Calculated properties

Q: What does PBEsol give for Al2 In1 N4 Sc1 in R-3m?
A: The polarization-averaged long-wavelength refractive index is 2.766 and the linear birefringence (e-ray index minus o-ray index) is 0.026.

Task: estimate the PBEsol result for γ-titanium monoaluminide (at 8 GPa).
Answer: N(E) within ~0.2 eV of E_F 0.886 states/eV per atom, mean Fermi speed 3.758 10⁵ m/s, Hill-averaged shear modulus G_H 78.22 GPa, Young's modulus (Voigt–Reuss–Hill average) 199.9 GPa, elastic constant C11 246.4 GPa and elastic constant C12 83.53 GPa
Experiment gives TiAl (γ, P4/mmm) at ambient pressure a shear modulus of 75.7 GPa (298 K) and a Young's modulus of 170 GPa (298 K, approximate).

Q: What does vdW-DF-C09 give for indium monophosphide (-1.5% biaxial strain in the (001) plane)?
A: The calculated E_g is 0.53 eV.
Experimentally, unstrained InP (F-43m) has a band gap of 1.35 eV (300 K).

Q: What does PBE give for anatase titanium(IV) oxide in I4_1/amd?
A: The calculated E_g is 2.12 eV.
Measurements on it find a band gap of 3.2 eV (anatase, bulk).

Q: What does PBEsol give for NiAs-type palladium monoantimonide?
A: The lattice parameter along the a axis is 4.088 Å, the c is 5.574 Å, the mass density is 9.396 g cm⁻³, the nearest-neighbor distance averaged over all atoms is 2.741 Å, the shortest Sb–neighbor distance in the first coordination shell is 2.741 Å and the distance from antimony to the furthest atom in its first coordination sphere is 2.741 Å.
When PdSb (P63/mmc) is measured, a = 4.077, c = 5.593 Å (powder XRD) and the density is 9.37 g/cm³ (sudburyite).

Task: estimate the PBEsol result for ordered Sc0.5In0.5N in R3m.
Answer: ε(0) 12.6

Q: What does r2SCAN give for ordered Mg0.5Zn0.5O in P3m1 (+4.5% uniaxial strain along [0001], other dimensions held)?
A: The m_e* is 0.28 m₀.

Q: What does PBEsol give for MoRuCo2 in P4/mmm (on the lattice of TaRuCo2)?
A: The lowest Γ-point phonon frequency excluding acoustic modes (imaginary reported as negative) is 128.0 cm^-1.

Task: estimate the PET-OMat-S (machine-learned potential) result for antifluorite sodium monoxide.
Answer: cell volume per atom 14.6 Å³ per atom
Experiment gives it a volume of 14.25 Å³/atom (diffraction).

Q: What does LDA give for zinc telluride in P6_3/mmc?
A: The cell volume per atom is 22.1 Å³ per atom.
In the lab, ZnTe (F-43m) shows a volume of 28.08 Å³/atom (diffraction).

Q: What does PBEsol give for Al2 Cu1 Rh1 in P4/mmm (remark: without LO-TO splitting)?
A: The highest-frequency Γ mode without LO–TO splitting is 371 cm^-1.

Q: What does r²SCAN+SOC give for Mo1 Ru2 in I4/mmm?
A: The N(E) within ~0.2 eV of E_F is 1.232 states/eV per atom and the mean Fermi speed is 4.370 10⁵ m/s.

Q: What does PBEsol give for HfSnTe4 in I-4 (remark: without LO-TO splitting)?
A: The highest-frequency Γ mode without LO–TO splitting is 191 cm^-1.

Task: estimate the r2SCAN result for C3 Nb2 W2 in I4/mmm.
Answer: compression modulus 295 GPa

Q: What does PBE give for CdS in P63mc (on the lattice of CdSe)?
A: The calculated E_g is 0.91 eV.
Experiment gives unstrained CdS (hexagonal, P63mc) a band gap of 2.42 eV.

Task: estimate the PBEsol result for wurtzite CdTe in P63mc.
Answer: compression modulus 42 GPa
Measurements on CdTe (cubic ZnS type, F-43m) find a bulk modulus of 42 GPa (mean cation polyhedral modulus, equals crystal's by symmetry).